Computed values

HSE06 hybrid DFT predicts that neutral S on the Se site in a sheet of S3SeSn2 (simulation box of 36 atoms) has a calculated largest spacing between adjacent energy levels near the Fermi level of 2.009 eV and a calculated HOMO-LUMO gap of 2.009 eV. HSE06 hybrid DFT gives Ag at the Zn position (site 2 of 5) in CdO6Zn5 (P3m1) (1/20 substitution) a calculated largest spacing between adjacent energy levels near the Fermi level of 1.231 eV, a calculated HOMO-LUMO gap of 0.000 eV and a maximum local spin moment of 0.268 Bohr magnetons. HSE06 hybrid DFT predicts that Al3As4In (R3m) has a calculated largest spacing between adjacent energy levels near the Fermi level of 1.573 eV and a calculated HOMO-LUMO gap of 1.573 eV. r2SCAN meta-GGA gives Pb substituting for Sn in Sr2SnS4 (Ama2) (1 in 4) a calculated largest spacing between adjacent energy levels near the Fermi level of 2.135 eV and a calculated HOMO-LUMO gap of 2.135 eV. Measurements on undoped F2Mn (rutile, P42/mnm) find a band gap of 9.0 eV. GGA-PBE predicts that Fe at the Mn position in rutile F2Mn (P42/mnm) (1/8 substitution) has a calculated largest spacing between adjacent energy levels near the Fermi level of 1.106 eV and a calculated HOMO-LUMO gap of 0.359 eV. When GaAlO3 (alloy, R-3c) is measured, the band gap is 6.45 eV (film, XPS energy-loss onset). mBJ predicts that Sn substituting for Ga (6-fold site) in GaAlO3 (Cm) (25% Sn) has a calculated largest spacing between adjacent energy levels near the Fermi level of 3.795 eV and a calculated HOMO-LUMO gap of 0.000 eV. In the lab, undoped GaN (P63mc) shows a band gap of 3.4 eV (bulk). revPBE+D3(BJ) gives P at the N position in hexagonal GaN (1/18 substitution) a calculated largest spacing between adjacent energy levels near the Fermi level of 1.406 eV and a calculated HOMO-LUMO gap of 1.406 eV. GGA-PBEsol gives S at the Cl position in Cl3Sc (R-3) (+1.5% (0001) epitaxial strain, dopant fraction 1/24) a calculated largest spacing between adjacent energy levels near the Fermi level of 2.326 eV and a calculated HOMO-LUMO gap of 0.665 eV. WC predicts that Al2GaIn2P5 (Cm) has a calculated largest spacing between adjacent energy levels near the Fermi level of 1.398 eV and a calculated HOMO-LUMO gap of 1.398 eV. GGA-PBEsol gives Sn at the Sc position in calcite-type BO3Sc (x_Sn = 25%) a calculated largest spacing between adjacent energy levels near the Fermi level of 2.258 eV and a calculated HOMO-LUMO gap of 0.000 eV. Measurements on BP (F-43m) find a band gap of 2.1 eV. GGA-PBE predicts that wurtzite BP has a calculated largest spacing between adjacent energy levels near the Fermi level of 1.077 eV and a calculated HOMO-LUMO gap of 1.077 eV. PBEsol0 gives O4SiTi (C2) a calculated largest spacing between adjacent energy levels near the Fermi level of 5.958 eV and a calculated HOMO-LUMO gap of 5.958 eV. HSE06@PBE gives a neutral Sn interstitial in SnC (P63mc) (36-atom cell) a calculated largest spacing between adjacent energy levels near the Fermi level of 0.986 eV and a calculated HOMO-LUMO gap of 0.986 eV. When undoped CSi (6H, P63mc) is measured, the band gap is 3.02 eV. GGA-PBEsol gives N at the C position in CSi (Imm2) (doped with 25% nitrogen and biaxially strained by -3% in the (110) plane) a calculated largest spacing between adjacent energy levels near the Fermi level of 1.226 eV and a calculated HOMO-LUMO gap of 0.000 eV. r2SCAN+rVV10 gives C substituting for N (next to 1 Ga and 5 Sc) in Sc3InGa2N6 (Cm) (1 in 12) a calculated largest spacing between adjacent energy levels near the Fermi level of 1.370 eV and a calculated HOMO-LUMO gap of 0.000 eV. HSE06@PBE gives InGaAl2N4 (Pm) a calculated largest spacing between adjacent energy levels near the Fermi level of 2.867 eV and a calculated HOMO-LUMO gap of 2.867 eV. PBE0@PBE gives O at the N position (site 4 of 4) in GeN4Si2 (P21/m) (1/16 substitution) a calculated largest spacing between adjacent energy levels near the Fermi level of 2.559 eV, a calculated HOMO-LUMO gap of 2.150 eV, a net magnetic moment of the simulation cell (spin only) of 1 Bohr magnetons and a maximum local spin moment of 0.229 Bohr magnetons. DFT-LDA predicts that Mo2SeTe3 (P3m1) ((0001) biaxial strain, ε∥ = +1.5%) has a calculated largest spacing between adjacent energy levels near the Fermi level of 0.395 eV and a calculated HOMO-LUMO gap of 0.395 eV. DFT-LDA predicts that a neutral K self-interstitial in Cl4IK5 (C2/m) (simulation box of 30 atoms) (remark: doubtful: the moment doesn't fit the electron count, so bands are partly filled on this k-mesh) has a calculated largest spacing between adjacent energy levels near the Fermi level of 3.049 eV and a calculated HOMO-LUMO gap of 0.000 eV. GGA-PBEsol gives Y at the Zr position in HfO4Zr (P-4m2) (1/4 substitution) a calculated largest spacing between adjacent energy levels near the Fermi level of 4.393 eV and a calculated HOMO-LUMO gap of 0.000 eV. As measured, Si0.5Ge0.5 (alloy, amorphous) has an optical gap of 1.45 eV (film, hydrogenated a-Si,Ge:H, about 50 at.% Ge, glow discharge, Tauc plot). HSE06 hybrid DFT gives GeSi (P3m1) a calculated largest spacing between adjacent energy levels near the Fermi level of 1.211 eV and a calculated HOMO-LUMO gap of 1.211 eV. Experimentally, undoped Al2CdS4 (I-4) has a band gap of 3.82 eV (single crystal, 295 K, transmittance and reflectance). GGA-PBEsol gives Zn at the Cd position in Al2CdS4 (I41/amd) (1/4 substitution) a calculated largest spacing between adjacent energy levels near the Fermi level of 2.452 eV and a calculated HOMO-LUMO gap of 2.452 eV. HSE06@PBE gives Ge2Si3C5 (R3m) a calculated largest spacing between adjacent energy levels near the Fermi level of 0.993 eV and a calculated HOMO-LUMO gap of 0.993 eV. In experiments on Mg0.25Zn0.75O (alloy, wurtzite, P63mc), the band gap is 3.8 eV (film, 300 K, optical absorption). PBE0@PBE gives a neutral O vacancy (next to 2 Mg and 4 Zn) in MgO4Zn3 (Pm-3m) (simulation box of 32 atoms) a calculated largest spacing between adjacent energy levels near the Fermi level of 3.051 eV and a calculated HOMO-LUMO gap of 3.051 eV. HSE06 hybrid DFT predicts that H at the O position in FO2RbS (P21/m) (x_H = 12.5%) (remark: doubtful) has a calculated largest spacing between adjacent energy levels near the Fermi level of 2.702 eV. GGA-PBE gives a neutral Al-on-In antisite (site 2 of 2) in In2AlGaO6 (R3) (40-atom cell) a calculated largest spacing between adjacent energy levels near the Fermi level of 2.010 eV and a calculated HOMO-LUMO gap of 2.010 eV. When undoped In2O3 (cubic bixbyite, Ia-3) is measured, the band gap is 2.7 eV (single crystal, photoemission). GGA-PBE gives a neutral In vacancy (site 2 of 2) in bixbyite In2O3 (Ia-3) (simulation box of 40 atoms) a calculated largest spacing between adjacent energy levels near the Fermi level of 1.011 eV and a calculated HOMO-LUMO gap of 0.000 eV. r2SCAN meta-GGA predicts that a neutral O vacancy (site 2 of 4) in GeSi3O8 (P2/m) (48-atom cell) has a calculated largest spacing between adjacent energy levels near the Fermi level of 3.782 eV and a calculated HOMO-LUMO gap of 3.782 eV. HSE06 hybrid DFT gives As at the S position in MoS2Te2W (P-6m2) (1/8 substitution) a calculated largest spacing between adjacent energy levels near the Fermi level of 0.579 eV and a calculated HOMO-LUMO gap of 0.000 eV. WC predicts that Te at the Cl position in Cl2CoH4O2 (C2/m) (x_Te = 12.5%) (remark: doubtful) has a calculated largest spacing between adjacent energy levels near the Fermi level of 0.460 eV. DFT-LDA predicts that MgTe3Zn2 (P3m1) has a calculated largest spacing between adjacent energy levels near the Fermi level of 1.189 eV and a calculated HOMO-LUMO gap of 1.189 eV. Experimentally, CrLiS2 (P-3m1) has an ordered moment of 2.26 μB (powder, for Cr, neutron diffraction). r2SCANh gives CrLiS2 (C2/m) a calculated largest spacing between adjacent energy levels near the Fermi level of 2.137 eV, a calculated HOMO-LUMO gap of 2.137 eV and a maximum local spin moment of 2.934 Bohr magnetons.